Computed values

Within HSE06, beta-HgS [No. 216] (+1.5% biaxial strain in the (001) plane) (remark: doubtful: the k-mesh, or the interpolation on it, may be too coarse) is found to have an elastic strain energy of 2.493 meV/atom and a ⟨σ_∥⟩ (tension positive) of 0.897 GPa. MgAg2MnO4 [P2/m] was studied in N12, where its magnetization M equals 0.38 μ_B/atom. Within PBEsol+U, U3O8 [No. 65] (+2.25% biaxial strain in the (010) plane) is found to have a magnetization M of 0.18 μ_B/atom. Within LDA, MoLi3O3F3 [No. 146] is found to have a theoretical minimum direct band gap of 4.304 eV. Within SevenNet-0 (machine-learned potential), Ga4Al3P3Sb4 [R3m] is found to have an enthalpy of formation of -0.25 eV/atom. Within r2SCAN, a 2D slab of VOCl (+4.8% biaxial strain in its plane) is found to have a maximum local spin moment of 1.889 μ_B, an elastic strain energy of 43.08 meV/atom and an average in-plane stress (tensile positive) of 6.589 N/m. SrLa2Pd9 [R-3m] was studied in r2SCAN, where its N(E) within ~0.4 eV of E_F equals 0.506 states/eV per atom. C14H9I [No. 62] (at 6 GPa) was studied in rVV10, where its mean atomic volume equals 9.1 Å3/atom. As measured, C14H9I (Pnma) at ambient pressure has a volume of 11.48 Å³/atom (293 K, diffraction).